DFT results

Formula; Space group; Case; Method; Result; measured
rocksalt HfN; -; -; PBE; "C44 125.9 GPa; Hill-averaged Poisson ratio 0.250; polycrystalline longitudinal elastic wave velocity vl 5.937 km s⁻¹; shear sound speed (polycrystalline) 3.428 km s⁻¹; ΘD (elastic) 500.9 K"; C44 150 GPa (295 K, neutron scattering), Poisson's ratio 0.28 (sound velocity), Debye temperature 421 K (calorimetric)
demicheleite-(I) (BiSI); Pnma; -; PBE+D3(BJ); "a-axis length 8.457 angstrom; lattice parameter b 4.158 angstrom; c-axis length 10.19 angstrom; ρ 6.821 g/cc; mean nearest-neighbour distance 2.822 angstrom; shortest I–neighbor distance in the first coordination shell 3.219 angstrom"; a = 8.516, b = 4.176, c = 10.264 Å (powder, 300 K, synchrotron XRD, on the paper's own axes), density 6.75 g/cm³ (paraelectric phase I, X-ray density)
K2SnO2; Immm; -; PBEsol; "ρ 3.765 g/cc; mean nearest-neighbour distance 2.423 angstrom; a-axis length 3.431 angstrom; lattice parameter b 5.300 angstrom; c-axis length 11.10 angstrom; avg. NN distance at the Sn site (4 neighbors) 2.233 angstrom"; -
rhombohedral Ba2BiSbO6; R-3; -1.6% biaxial strain parallel to (10-10); PBEsol; "total energy per atom referenced to zero strain 4.025 meV/atom; avg. in-plane stress (+ = tension) -2.948 GPa"; -
monoclinic hafnium molybdenum sulfide (HfMoS4); Pm; -2% biaxial strain parallel to (001); PBE+D3(BJ); "a-axis length 5.716 angstrom; lattice parameter b 3.235 angstrom; c-axis length 6.204 angstrom; ρ 6.114 g/cc; mean nearest-neighbour distance 2.433 angstrom; shortest Hf–neighbor distance in the first coordination shell 2.487 angstrom"; -
orthorhombic titanium vanadium niobium oxide (TiV2NbO8); Pmmm; +1.6% axial strain in the [100] direction; SevenNet-l3i5 (machine-learned potential); "total energy per atom referenced to zero strain 2.132 meV/atom; tension-positive uniaxial stress 3.900 GPa"; -
hexagonal HfRe2 intermetallic; P63/mmc; -; PET-MAD-S 1.6 (machine-learned potential); E_f -0.45 eV/atom; -
fcc Ir; -; at 20 GPa; r2SCAN; average volume per atom 13.6 Å^3/atom; Ir (Fm-3m) at ambient pressure: volume 14.15 Å³/atom (diffraction)